DFT results

When ordered In0.25Ga0.5Sc0.25N (space group P-42m, no. 111) is calculated with MACE-MPA-0 (machine-learned potential), the volume is 13.4 Å³/atom.
We ran WC on rock-salt ZrC and found that its volume is 12.8 Å³/atom. Experimentally, it has a volume of 12.98 Å³/atom (298 K, diffraction).